BaSeSO$_{6}$ in R3, #146 was studied in rVV10, where its θ$_{D}$ from elastic constants equals 130.1 K.
Within DFT-PBEsol, CuPt-ordered Ga$_{2}$AsSb is found to have a θ$_{D}$ from elastic constants of 283.2 K.
Rb2Cs2HgP2 in R-3m was studied in DFT-PBEsol, where its θ$_{D}$ from elastic constants equals 127.2 K.
Within DFT-PBEsol, titanium trialuminide in Pmmm, #47 is found to have a θ$_{D}$ from elastic constants of 611.6 K. In experiments on TiAl3 (I4/mmm), the Debye temperature is 681 K (single crystal, 295 K, from elastic constants, ultrasonic velocities).
In$_{2}$GaAs$_{2}$Bi in Cm, #8 was studied in DFT-PBEsol, where its θ$_{D}$ from elastic constants equals 208.8 K.
Within DFT-PBEsol, strontium stannate in Cmcm, #63 is found to have a θ$_{D}$ from elastic constants of 476.7 K.
SrLiAs in P6$_{3}$/mmc, #194 was studied in HISS, where its θ$_{D}$ from elastic constants equals 349.5 K.
Li2 O4 Rb1 V1 in I-42m, #121 was studied in DFT-PBEsol, where its θ$_{D}$ from elastic constants equals 369.4 K.